Computed values

1T-TiSe2 (P-3m1) by HSE06+D3(BJ) -> density of states within about 0.4 eV of the Fermi level 0.179 states/eV per atom
VCo (Pm-3m, No. 221), on the lattice of VRu by PBEsol+DMFT -> theoretical band gap 0.00 eV
InGa3P2As2 (R3m, No. 160), +2.25% shear strain between [0001] and [1-100] by GFN1-xTB (tight binding) -> lowest optical phonon at the zone centre (negative if imaginary) 32.27 cm⁻¹
Cs2K2OBr2 (I4/mmm, No. 139) by SCAN -> volume 35.4 Å³/atom
Rb4RuO4 (C2/m, No. 12), +2.25% shear strain between [100] and [010] by DFT-PBEsol (remark: without LO-TO splitting) -> highest zone-center phonon frequency 687 cm-1
silver aluminum telluride (AgAlTe2) (Pmn21, No. 31), +0.8% biaxial strain in the (100) plane by PET-OMat-S (machine-learned potential) -> volume 32.2 Å³/atom; vs experiment: unstrained AgAlTe2 (I-42d): volume 29.31 Å³/atom (diffraction)
TiCoSi (P-62m, No. 189), +2.4% uniaxial strain along [11-20] by OFR2 -> volume 12.7 Å³/atom
Pt4NiAu (P4/mmm, No. 123) by PBEsol+DMFT -> largest lasting moment of a d shell in the paramagnet 0.352 μB, largest instantaneous moment of a d shell 1.068 μB, mass enhancement of the quasiparticles 1.265
Cs5AuO2Te (P4/mmm, No. 123) by SevenNet-l3i5 (machine-learned potential) -> bulk modulus 16 GPa
Ba2IrNiO6 (Fm-3m, No. 225), +2% biaxial strain in the (001) plane by DFT-HSE06 -> theoretical band gap 1.63 eV
cadmium cyanamide (CdCN2) (I-42d, No. 122) by DD-RSH-CAM -> theoretical band gap 5.17 eV
Sr2CaI6 (P-62m, No. 189) by DFT-PBEsol -> bulk modulus 30 GPa